With PBEsol, we obtain for HgCu4Zr4Ge in Cmmm ((010)-plane biaxial strain: +1%) a calculated band gap Eg of 0.00 eV.
Measurements on TiN (Fm-3m) find a band gap of 0 eV (rock-salt (B1), a metal, no gap). With vdW-DF-cx, we obtain for δ-TiN a calculated band gap Eg of 0.00 eV.
With optB86b-vdW, we obtain for Cu2H in C2/m a calculated band gap Eg of 0.00 eV.
In experiments on unstrained LuLaO3 (perovskite, Pnma), the optical gap is 5.6 eV. Calculations on LuLaO3 in P3m1 (-2.4% equibiaxial strain in (0001), other strain components zero) with HSE06@PBE yield a calculated band gap Eg of 6.04 eV.
Calculations on La2ZnP2Te in P-6m2 ((0001)-plane biaxial strain: +1.5%) with LDA (VWN) yield a calculated band gap Eg of 1.17 eV.
Measurements on Si3N4 (amorphous) at ambient pressure find a band gap of 5.0 eV (approximate value). Calculations on β-Si3N4 (external pressure of 2.5 GPa) with PBEsol yield a calculated band gap Eg of 4.21 eV.
Experimentally, SiSe2 (phase not stated) has a band gap of 2.4 eV. Calculations on SiSe2 in I-42d with PBEsol+D3(BJ) yield a calculated band gap Eg of 2.17 eV.
Calculations on BiSb in R3m with PBE0 yield a calculated band gap Eg of 0.65 eV.
Calculations on CoMn in P-6m2 (-1.5% strain applied along the [0001] axis) with LDA (VWN) yield a calculated band gap Eg of 0.00 eV.
With HSE06, we obtain for GeTi3O8 in P312 a calculated band gap Eg of 5.13 eV.
Measurements on unstrained Na3PS4 (P-421c) find a band gap of 4.05 eV (powder, UV-vis diffuse reflectance). Calculations on cubic Na3PS4 (+4.5% strain applied along the [111] axis) with HSE06@PBE yield a calculated band gap Eg of 3.26 eV.
Calculations on TiNb2HfC4 in C2/m with LDA yield a calculated band gap Eg of 0.00 eV.
Calculations on AlGa2YP4 in Cm (external pressure of 1.5 GPa) with PBEsol yield a calculated band gap Eg of 1.01 eV.
Calculations on Na2MnSnTe4 in Cm with LDA yield a calculated band gap Eg of 0.00 eV.
Calculations on WZrO5 in Pmm2 with HSE06@PBE yield a calculated band gap Eg of 2.90 eV.
With PBE, we obtain for Nb2ZrHfO8 in C222 a calculated band gap Eg of 0.00 eV.
Calculations on CuPt-ordered InP0.5As0.5 (+1% axial strain along [0001] at fixed cross-section) with LDA yield a calculated band gap Eg of 0.00 eV.
Calculations on Pd3Pt3Si2 in Pmmm with PBEsol yield a calculated band gap Eg of 0.00 eV.
As measured, Ag0.5In0.5ZnS2 (alloy) has an optical gap of 1.95 eV (solid solution of ZnS and AgInS2). Calculations on AgZn2InS4 in I-42m with HSE06@PBE yield a calculated band gap Eg of 2.16 eV.
With rev-vdW-DF2, we obtain for Pb4SSe2Te in Pmm2 (-4.5% biaxial strain in the (001) plane, other dimensions held) a calculated band gap Eg of 0.00 eV.
Calculations on ordered W0.5Mo0.5O3 in P21 ((001)-plane biaxial strain: +0.8%) with PBE0@PBE yield a calculated band gap Eg of 3.46 eV.
Calculations on L1₁-ordered CuPt (+2% strain applied along the [0001] axis) with PBE yield a calculated band gap Eg of 0.00 eV.
As measured, unstrained CdS (P63mc) has a band gap of 2.42 eV (bulk). Calculations on CdS in P63mc (in the CdSe lattice) with LDA yield a calculated band gap Eg of 0.58 eV.
Calculations on InNaTe2 in I4/mcm (external pressure of 0.5 GPa) with r2SCAN yield a calculated band gap Eg of 0.99 eV.
With HSE06@PBE, we obtain for Pb2SbNbO6 in Amm2 (+2.4% biaxial strain in the (001) plane) a calculated band gap Eg of 2.78 eV.
With PBE+D3(BJ), we obtain for a sheet of GaScS3 a calculated band gap Eg of 1.24 eV.
With PBEsol, we obtain for ordered Ge0.5Si0.5C in R3m (in the SnSiC2 lattice) a calculated band gap Eg of 1.41 eV.
Calculations on CdPtLi2 in F-43m with PBEsol yield a calculated band gap Eg of 0.00 eV.
Calculations on TiZrSr2O6 in P4mm with PBEsol yield a calculated band gap Eg of 1.96 eV.
Calculations on Sn2SSe in Amm2 with LDA (remark: doubtful: the gap is so narrow that the bands may be crossed or inverted) yield a calculated band gap Eg of 0.05 eV.
Measurements on LaRbS2 (R-3m) find a band gap of 3.84 eV (doped, band edge in photoluminescence excitation). With HSE06@PBE, we obtain for LaRbS2 in R-3m ((0001)-plane biaxial strain: +2%) a calculated band gap Eg of 3.63 eV.
With PBEsol, we obtain for Ni3PtGe2Si2 in Pm (+1.5% equibiaxial strain in (001), other strain components zero) a calculated band gap Eg of 0.00 eV.